Formula & Symmetry & Method & Remark & Result & measured \\
\hline
Ta3Al3Bi4 & I-43d & r2SCAN+rVV10 & - & maximum magnetic moment on an individual atom 0.39 Bohr magnetons; μ$_{0M}$ 0.08 T; absolute value of the spin polarization at E$_F$ 4 %; ferromagnetic stabilization energy relative to the lowest competing magnetic order 7 meV per magnetic atom & - \\
TcTaSrKO$_6$ & Cmmm & r2SCAN & - & maximum magnetic moment on an individual atom 1.48 Bohr magnetons; μ$_{0M}$ 0.00 T; ferromagnetic stabilization energy relative to the lowest competing magnetic order -326 meV per magnetic atom & - \\
Cr$_3$SrSi & R$\bar{3}$m & r2SCAN & - & maximum magnetic moment on an individual atom 2.44 Bohr magnetons; μ$_{0M}$ 0.00 T; absolute value of the spin polarization at E$_F$ 0.00 % & - \\
IrSiO$_4$ & C2 & r2SCAN & - & maximum magnetic moment on an individual atom 0.25 Bohr magnetons; μ$_{0M}$ 0.00 T; absolute value of the spin polarization at E$_F$ 0.00 %; ferromagnetic stabilization energy relative to the lowest competing magnetic order -4 meV per magnetic atom & - \\
CrBi3As & C2/c & r2SCAN+rVV10 & the magnetic order is undecided & maximum magnetic moment on an individual atom 2.85 Bohr magnetons; μ$_{0M}$ 0.00 T; absolute value of the spin polarization at E$_F$ 27 %; ferromagnetic stabilization energy relative to the lowest competing magnetic order -119 meV per magnetic atom & - \\
layered LiVO2 & R-3m & r2SCAN+U & - & maximum magnetic moment on an individual atom 1.48 Bohr magnetons; μ$_{0M}$ 0.00 T; ferromagnetic stabilization energy relative to the lowest competing magnetic order -57 meV per magnetic atom & - \\
Fe$_5$Hf$_4$Gd & P4/mmm & r2SCAN & the magnetic order is undecided & maximum magnetic moment on an individual atom 7.39 Bohr magnetons; μ$_{0M}$ 0.28 T; absolute value of the spin polarization at E$_F$ 40 % & - \\
Ga$_3$Ni$_6$CoLi$_2$ & I4/mmm & r2SCAN & - & maximum magnetic moment on an individual atom 1.96 Bohr magnetons; μ$_{0M}$ 0.00 T; absolute value of the spin polarization at E$_F$ 0.00 %; ferromagnetic stabilization energy relative to the lowest competing magnetic order -5 meV per magnetic atom & - \\
Al$_2$Mn$_3$Sc$_2$B$_3$ & C2/m & r2SCAN & the magnetic order is undecided & maximum magnetic moment on an individual atom 3.67 Bohr magnetons; μ$_{0M}$ 0.00 T; absolute value of the spin polarization at E$_F$ 0.00 %; ferromagnetic stabilization energy relative to the lowest competing magnetic order 0.0 meV per magnetic atom & - \\
CoNi & P-3m1 & r2SCAN & - & maximum magnetic moment on an individual atom 1.96 Bohr magnetons; μ$_{0M}$ 1.40 T; absolute value of the spin polarization at E$_F$ 72 %; ferromagnetic stabilization energy relative to the lowest competing magnetic order 16 meV per magnetic atom & CoNi (alloy, Fm-3m): saturation moment per atom 1.235 μB (magnetic induction); CoNi (Fm-3m): ordered moment 1.8 μB (for Co, neutron diffraction) \\
MnPbO$_3$ & R$\bar{3}$c & r2SCAN+U+rVV10 & - & maximum magnetic moment on an individual atom 3.04 Bohr magnetons; μ$_{0M}$ 0.62 T; absolute value of the spin polarization at E$_F$ 82 %; ferromagnetic stabilization energy relative to the lowest competing magnetic order 62.5 meV per magnetic atom & - \\
Ir$_2$CoMn & I4/mmm & r2SCAN & - & maximum magnetic moment on an individual atom 3.24 Bohr magnetons; μ$_{0M}$ 0.02 T; absolute value of the spin polarization at E$_F$ 44 %; ferromagnetic stabilization energy relative to the lowest competing magnetic order -166 meV per magnetic atom & - \\